crystal	symmetry	theory	remark	result	experiment
monoclinic Tl2YBiSe4	C2/c, no. 15	HSE06	-	computed lowest direct bandgap 1.92 eV	-
rhombohedral Eu2Y3P4	R-3m, no. 166	r²SCAN	the magnetic order is undecided	largest site-resolved magnetic moment 6.79 Bohr magnetons; Js 0.73 T; absolute spin polarisation at the Fermi level 82 %; FM stabilisation energy against the most favourable competing order 0.0 meV per magnetic atom	-
cubic YIr2In	Fm-3m, no. 225	r²SCAN	-	bulk modulus B0 166 GPa	-
cubic LiPd2	Fd-3m, no. 227	PBEsol	-	net magnetization 0.0 μB per atom	-
dittmarite-type KNiPO4·H2O	-	r²SCAN	-	largest site-resolved magnetic moment 1.67 Bohr magnetons; Js 0.00 T; FM stabilisation energy against the most favourable competing order -4 meV per magnetic atom	-
cubic Ca3PCl3	-	G₀W₀@r2SCAN	-	lowest direct r2SCAN+G0W0 bandgap 3.88 eV; minimum direct gap minus fundamental gap from G0W0 on top of r2SCAN 0.00 eV	-
trigonal ScCrBr6	P-31c, no. 163	r2SCAN+rVV10	-	largest site-resolved magnetic moment 2.84 Bohr magnetons; Js 0.00 T; FM stabilisation energy against the most favourable competing order -1 meV per magnetic atom	-
orthorhombic Ac2O2(CN2)	Cmce, no. 64	PBE	-	computed band gap 3.9 eV	-
orthorhombic Ag2TeI6	Fdd2, no. 43	r²SCAN	-	theoretical density 5.13 g cm⁻³; energy above the convex hull of competing phases 19 meV atom⁻¹; cohesive energy of the solid 1.92 eV per atom	-
Mn6RuOs	R-3m	r²SCAN	-	computed band gap 0.0 eV	-
orthorhombic BaNd2NiO5	Immm, no. 71	r2SCAN+U	-	theoretical density 7.00 g cm⁻³; energy above the convex hull of competing phases -9 meV atom⁻¹	-
cubic BeCr2S4	Fd-3m, no. 227	r²SCAN	-	mean atomic volume 16 Å³/atom	-
tetragonal Ca2YGe2Si2	P42/nmc, no. 137	r²SCAN	-	mean atomic volume 22 Å³/atom	-
cubic Y3MgH4	P-43m, no. 215	r²SCAN	-	net magnetization 0.0 μB per atom	-
Be2SiO4	I-42d	PBE	-	bulk modulus B0 189 GPa	Be2SiO4 (R-3): bulk modulus 201 GPa (high-pressure X-ray diffraction)
trigonal ordered Cd2I2.5Cl0.5	P3m1, no. 156	r2SCAN+rVV10	-	net magnetization 0.0 μB per atom	-
orthorhombic Ba2Zn2GaGe	Pmmn, no. 59	r²SCAN	-	mean atomic volume 28 Å³/atom	-
tetragonal EuIr3P	P4/nmm, no. 129	r²SCAN	-	largest site-resolved magnetic moment 6.53 Bohr magnetons; Js 0.84 T; absolute spin polarisation at the Fermi level 44 %; FM stabilisation energy against the most favourable competing order 8.6 meV per magnetic atom	-
orthorhombic sulfurous anhydride	Aea2, no. 41	r2SCAN+D4	-	theoretical density 2.03 g cm⁻³	SO2 (phase not stated): density 1.9 g/cm³
cubic Ra2ScTaO6	Fm-3m, no. 225	r²SCAN	-	heat of formation -3.4 eV per atom	-
V3SiB5	Cmcm	PBE	-	mean atomic volume 9 Å³/atom	-
LiCoAlH5	P4/nmm	PBE	-	mean atomic volume 7 Å³/atom	-
tetragonal RbSr2I4Br	I4/mcm, no. 140	r2SCAN+rVV10	-	heat of formation -2.0 eV per atom	-
NiNbS2	P63mc	PBEsol	-	computed band gap 0.0 eV	-